Computed values

Compound & Space group & Functional & Remark & Result & observed \\
\hline
orthorhombic Bi₂WO₆ & Aea2, no. 41 & r2SCAN & doubtful: two programs disagree under PBEsol & computed smallest direct gap 2.523 eV & - \\
tetragonal Sr₂TeH₂ & I4/mmm, no. 139 & MS2 & - & computed bandgap 1.98 eV & - \\
trigonal ScY₃Ga₂N₆ & P3m1, no. 156 & TASK & - & computed bandgap 1.86 eV & - \\
trigonal Pb₂HgZn₃Te₆ & P3m1, no. 156 & MACE-MPA-0 (machine-learned potential) & - & mean atomic volume 36.2 A^3/atom & - \\
monoclinic Y₄S₄TeSe & C2/m, no. 12 & BEEF-vdW & - & mean atomic volume 29.4 A^3/atom & - \\
GaAs & P42/mnm & PBEsol0+SOC & - & mean atomic volume 23.5 A^3/atom & GaAs (F-43m): volume = 22.59 Å³/atom (diffraction) \\
monoclinic LuBiO₄ & C2/c, no. 15 & SevenNet-l3i5 (machine-learned potential) & - & heat of formation -2.03 eV per atom & - \\
triclinic KGaGeSe₃S & P1, no. 1 & optB88-vdW & - & computed bandgap 1.89 eV & - \\